Computed values

beta-Na$_2$S$_2$ (space group P6$_3$/mmc, no. 194) by B3LYP -> volume 23.1 Å^3/atom [experiment: Na2S2 (R-3m): volume = 26.23 Å³/atom (diffraction)]
rock salt YbSe by revPBE -> volume 26.1 Å^3/atom [experiment: volume = 22.67 Å³/atom (diffraction)]
delafossite CoPdO$_2$ by LAK -> volume 10.8 Å^3/atom
tetragonal TlS (space group I4/mcm, no. 140) by r²SCAN -> volume 26.8 Å^3/atom [experiment: volume = 25.76 Å³/atom (diffraction)]
La$_2$O$_2$(SO$_4$) (space group C2/c, no. 15) by vdW-DF3-opt2 -> volume 13.6 Å^3/atom
Ni$_3$TeO$_6$ (space group R3, no. 146) by r²SCANh -> volume 10.3 Å^3/atom [experiment: volume = 10.37 Å³/atom (292 K, diffraction)]
NaV$_2$O$_4$ (space group C2/c, no. 15) by rVV10 -> volume 11.8 Å^3/atom [experiment: volume = 11.58 Å³/atom (293 K, diffraction)]
ZrGeTe$_4$ (space group Cmc2$_1$, no. 36) by LDA -> volume 27.7 Å^3/atom [experiment: volume = 29.04 Å³/atom (150 K, diffraction)]
ThOS (space group P4/nmm, no. 129) by PBE -> volume 17.9 Å^3/atom [experiment: volume = 17.62 Å³/atom (100 K, diffraction)]
LuNiC2 (space group Amm2) by LAK -> volume 11.8 Å^3/atom
ZnAl$_2$O$_4$ spinel by HSE06 -> volume 9.4 Å^3/atom [experiment: volume = 9.46 Å³/atom (diffraction)]
beta-Ge$_3$N$_4$ by PET-OMat (a learned potential that was trained on PBE), at its own relaxed structure and not DFT's -> volume 12.7 Å^3/atom
cubic NiCr$_2$O$_4$ by r²SCAN -> volume 10.2 Å^3/atom [experiment: volume = 10.24 Å³/atom (302 K, diffraction)]
Sc$_5$Sn$_3$ (space group P6$_3$/mcm, no. 193) by LAK -> volume 24.1 Å^3/atom [experiment: volume = 22.85 Å³/atom (diffraction)]
GaV$_4$S$_8$ (space group F$\bar{4}$3m, no. 216) by r²SCAN -> volume 17.6 Å^3/atom [experiment: volume = 17.34 Å³/atom (diffraction)]
K$_2$ReH$_9$ (space group P$\bar{6}$2m, no. 189) by vdW-DF3-opt2 -> volume 11.6 Å^3/atom [experiment: volume = 12.30 Å³/atom (diffraction)]
beta-K$_2$SO$_4$ by vdW-DF-cx -> volume 15.5 Å^3/atom [experiment: volume = 15.50 Å³/atom (diffraction)]
pyrite FeS$_2$ by vdW-DF-cx -> volume 12.8 Å^3/atom [experiment: volume = 13.25 Å³/atom (diffraction)]
K3SmAs2S8 (space group C2/c, monoclinic) by RPBE -> volume 32.3 Å^3/atom [experiment: volume = 27.49 Å³/atom (220 K, diffraction)]
vacancy-ordered double perovskite Rb2SnBr6 (space group Fm-3m) by LDA -> volume 30.6 Å^3/atom
ErSi (space group Cmcm, no. 63) by LDA -> volume 19.8 Å^3/atom [experiment: volume = 20.49 Å³/atom (diffraction)]
B2 ZrRu by AM05 -> volume 16.8 Å^3/atom [experiment: volume = 17.16 Å³/atom (diffraction)]
Hf2InC MAX phase (space group P63/mmc) by optB88-vdW -> volume 17.7 Å^3/atom
tetragonal KCuF$_3$ (space group I4/mcm, no. 140) by BEEF-vdW -> volume 14.9 Å^3/atom [experiment: volume = 13.49 Å³/atom (diffraction)]
β-UO$_3$ (space group P2$_1$, no. 4) by MACE-MPA-0 (a learned potential that was trained on PBE), at its own relaxed structure and not DFT's (remark: in space group P2_1/m) -> volume 15.9 Å^3/atom [experiment: UO3 (Pm-3m): volume = 18.06 Å³/atom (diffraction)]
Zn$_3$P$_2$S$_8$ (space group P$\bar{4}$n2, no. 118) by vdW-DF-cx -> volume 20.8 Å^3/atom [experiment: volume = 21.31 Å³/atom (diffraction)]
Mn$_3$Si (space group Fm$\bar{3}$m, no. 225) by PET-OMATPES (a learned potential that was trained on r²SCAN), at its own relaxed structure and not DFT's -> volume 11.2 Å^3/atom [experiment: volume = 11.71 Å³/atom (diffraction)]
ErAu$_2$ (space group I4/mmm, no. 139) by optB88-vdW -> volume 20.6 Å^3/atom [experiment: volume = 19.94 Å³/atom (diffraction)]
V5Ge3 (space group I4/mcm) by HSEsol -> volume 13.7 Å^3/atom [experiment: V5Ge3 (P63/mcm): volume = 14.23 Å³/atom (diffraction)]
ilmenite CoTiO$_3$ by vdW-DF3-opt2 -> volume 10.1 Å^3/atom [experiment: volume = 10.27 Å³/atom (diffraction)]
Tl$_6$SeI$_4$ (space group P4/mnc, no. 128) by revTPSS -> volume 37.8 Å^3/atom [experiment: volume = 37.04 Å³/atom (diffraction)]
Pb2O3 (space group P21/c) by rev-vdW-DF2 -> volume 15.8 Å^3/atom [experiment: volume = 15.28 Å³/atom (diffraction)]